DFT results

## orthorhombic AlGaNiPt₂Ti in Pmm2, orthorhombic, Pmm2 ordering, 0% unlike pairs
hybrid DFT (HSE06) results
mean density of states in a window of roughly ±0.4 eV centred on EF: 0.491 states/eV per atom

## Sr6AgPt in P3
PET-OMat-S (machine-learned potential) results
incompressibility: 17 GPa

## orthorhombic BiInSb₂Te₆ in Imm2, orthorhombic
DFT-PBEsol results
enthalpy of formation: -0.09 eV per atom

## tetragonal Al₄RhScSn in P4/mmm, tetragonal, under biaxial strain of -1% in the (100) plane
DFT-PBEsol results
calculated band gap: 0.00 eV

## α-oxygen (O), initial space group C2/m
rVV10 results
incompressibility: 5 GPa
measured: bulk modulus 3.6 GPa (at 8 K, from the isothermal compressibility)

## trigonal GaIn₃Se₄ in P3m1, trigonal, under uniaxial strain of -2.4% in the [112̄0] direction
rev-vdW-DF2 results
remark: doubtful: the gap is so narrow that the bands may be inverted
average electron effective mass: 0.06 m_e

## AsF4 in P1
SCAN results
calculated band gap: 5.34 eV

## tetragonal FeGa₂MnPt₄ in P4/mmm, tetragonal
DFT (LDA) results
magnetic moment per atom: 0.90 μB/atom

## monoclinic Al₂Mg₃P₄ in C2/c, monoclinic
PET-OMat-S (machine-learned potential) results
mean atomic volume: 20.3 Å³/atom

## Ru2CoPt4Cu in P4/mmm, -0.5% biaxial strain in the (001) plane
PBEsol+DMFT results
largest lasting magnetic moment of any d shell in the paramagnetic regime: 1.250 μ_B
max. d-shell μ_inst: 1.800 μ_B
m*/m_band: 1.988

## trigonal GaIn₃N₃Sb in P3m1, trigonal, under uniaxial strain of +0.5% in the [0001] direction
r2SCAN+rVV10 results
mean ε_trans: -0.041 %

## triclinic C₂₃H₁₂F₃NO₆Se₄ in P1̄, triclinic, constrained to the C₂₃H₁₂F₃NO₆S₄ lattice
HSE06+D3(BJ) results
remark: doubtful
average electron effective mass: 5.60 m_e

## cubic GeTe₂ in Pa3̄, cubic
hybrid DFT (HSE06) results
calculated band gap: 0.00 eV
measured: GeTe2 (phase not stated): optical gap 0.81 eV (film, annealed at 160 °C, partly crystallised, Tauc plot)

## orthorhombic Ge₄Li₄Y₃ in Immm, orthorhombic
DFT-PBEsol results
Debye temperature ΘD from the average sound velocity: 409.5 K

## hexagonal GeNi₆Zn in P6̄m2, hexagonal, constrained to the Ni₆ZnSn lattice
v2-sregTM results
magnetic moment per atom: 0.21 μB/atom

## orthorhombic Ca₂Ir₂Pb in Immm, orthorhombic
PET-OMAD-S (machine-learned potential) results
remark: without LO-TO splitting
highest optical phonon frequency at Γ: 203 1/cm

## rhombohedral C₄Cl₃CoGeO₄ in R3, rhombohedral, pressurized to 1.5 GPa
r2SCAN+rVV10 results
remark: doubtful
mh* (harmonic average over directions): 6.778 m_e

## SrSnS2 in Pmc21
hybrid DFT (HSE06) results
calculated minimum direct energy gap: 0.402 eV
mh* (harmonic average over directions): 0.095 m_e

## monoclinic Hg₂MgS₃ in Cm, monoclinic
DFT (LDA) results
mh* (harmonic average over directions): 0.199 m_e

## hexagonal Ir₆MnMo in P6̄m2, hexagonal, parallel magnetic moments
DFT-PBEsol results
a: 5.439 Å
c: 4.337 Å
theoretical density: 19.49 g/cm3
mean NN distance: 2.674 Å

## rhombohedral Hg₃MgS₂Se₂ in R3m, rhombohedral, (0001) biaxial strain, ε∥ = +2%, ε⊥ = 0
DFT-PBEsol results
calculated band gap: 0.00 eV

## tetragonal FLaO in P4/nmm, tetragonal
hybrid DFT (HSE06) results
mean atomic volume: 16.1 Å³/atom
measured: volume 16.32 Å³/atom (diffraction)

## tetragonal AgNi₂S₄V in P4̄2m, tetragonal
WC results
remark: doubtful: the average over energy may be far from the value at the Fermi level itself, and can even change the other way
mean density of states in a window of roughly ±0.2 eV centred on EF: 0.766 states/eV per atom

## tetragonal C₂Ca in I4/mmm, tetragonal, under biaxial strain of +3% in the (001) plane
DFT-PBEsol results
mean atomic volume: 16.3 Å³/atom
measured: unstrained C2Ca (P-1): volume 16.32 Å³/atom (diffraction)

## cubic NNi₈ in Fm3̄m, cubic, under uniaxial strain of +1.5% in the [001] direction, other dimensions fixed
DFT-PBEsol results
mean NN distance: 1.989 Å
shortest center-to-vertex distance in the N coordination polyhedron: 1.836 Å
longest N bond length in the first coordination shell: 1.846 Å

## cubic FeInMn₆O₂ in Fm3̄m, cubic, under biaxial strain of -1.2% in the (001) plane
DFT (r2SCAN) results
magnetic moment per atom: 2.47 μB/atom

## tetragonal CrGaPt₂ in P4/mmm, tetragonal
MS2 results
mean density of states in a window of roughly ±0.4 eV centred on EF: 0.352 states/eV per atom
largest single-site spin moment (m_max): 3.407 μ_B

## orthorhombic Ca₃CoMn₂Ru₃Sb₆ in F222, orthorhombic
TM results
remark: doubtful
mean density of states in a window of roughly ±0.4 eV centred on EF: 0.572 states/eV per atom
spin polarization near the Fermi level: -8.84 %
largest single-site spin moment (m_max): 2.970 μ_B

## rhombohedral Ca₂O₆SrU in R3̄, rhombohedral
PBEsol+U+D4 results
remark: without LO-TO splitting
highest optical phonon frequency at Γ: 720 1/cm

## Ti2Fe3Al in P4/mmm
DFT-PBEsol results
remark: doubtful: the average over energy may be far from the value at the Fermi level itself, and can even change the other way
mean density of states in a window of roughly ±0.2 eV centred on EF: 0.933 states/eV per atom

## rhombohedral CHf₃N₂Zr in R3m, rhombohedral, under uniaxial strain of +1.5% in the [112̄0] direction
PET-OMAD-S (machine-learned potential) results
strain energy: 2.775 meV/atom
axial stress under uniaxial loading (tensile positive): 4.389 GPa

## orthorhombic OS₃Sc₂Sr in Cmc2₁, orthorhombic, under biaxial strain of +0.75% in the (001) plane
DFT-PBEsol results
strain energy: 0.745 meV/atom
average in-plane normal stress (+ tensile, − compressive): 0.930 GPa